First-principles data

| formula | symmetry | system | experiment | theory | result |
|---|---|---|---|---|---|
| BaZn2Bi2 | I4/mmm, tetragonal | ISPIN = 1 | - | r2SCAN meta-GGA | volume per atom 29.4 A^3/atom |
| As | P-3m1, trigonal | - | As (R-3m): volume = 21.30 Å³/atom (4 K, diffraction) | r2SCAN+rVV10 | volume per atom 20.0 A^3/atom |
| MoPoCl2 | Cm, monoclinic | - | - | r2SCAN+U+rVV10 | calculated band gap Eg 1.47 eV |
| Ra2MgUO6 | Fm-3m, cubic | - | - | r2SCAN, harmonic | lowest Γ-point optical phonon frequency (r2SCAN, negative if imaginary) 89 cm-1; highest q = 0 phonon frequency from the analytic part of the r2SCAN dynamical matrix 720 cm-1; minimum r2SCAN phonon frequency at cell-doubling zone-boundary points (negative if imaginary) 60 cm-1; largest-magnitude imaginary frequency in the r2SCAN phonon spectrum (shown as negative, 0 if none) 0 cm-1; maximum phonon frequency (r2SCAN) 720 cm-1; first moment of the normalized r2SCAN phonon density of states 270 cm-1 |
| Li2CaSiO4 | I-42m, tetragonal | - | - | r2SCAN+rVV10 | calculated smallest direct gap 6.73 eV |
| CdS2O7 | C2, monoclinic | - | - | DD-RSH-CAM with spin-orbit coupling | calculated band gap Eg 9.31 eV |
| MgVReO7 | R3, rhombohedral | - | - | r2SCAN meta-GGA | formation enthalpy -2.25 eV atom⁻¹ |
| ordered Cs0.5Rb0.5Au | P4/mmm, tetragonal | - | - | DFT (PBE) | volumetric mass density 6.48 g/cc; decomposition energy ΔEd (compound minus competing phases) 1 meV per atom; cohesive energy 2.19 eV atom⁻¹ |
| Tl3GdO4 | R-3m, rhombohedral | - | - | r2SCAN meta-GGA | net magnetic moment μ 0.00 Bohr magnetons per atom |
| Zr2BeCdAl2 | Cmcm, orthorhombic | - | - | DFT (PBE) | net magnetic moment μ 0.00 Bohr magnetons per atom |
| VCo2IrH | P42/mmc, tetragonal | - | - | r2SCAN with spin-orbit coupling, self-consistent | self-consistent r2SCAN magnetocrystalline anisotropy constant K 1.43 MJ/m³; MAE per magnetic atom (r2SCAN, self-consistent) 0.150 meV |
| KBaFe4O8 | R3, rhombohedral | - | - | r2SCAN meta-GGA | maximum magnetic moment on an individual atom 3.51 μ_B; magnetization 0.04 T; spin polarization ratio at the Fermi energy (absolute value) 22 %; energy of the lowest non-ferromagnetic order relative to the ferromagnetic state -307 meV per magnetic atom |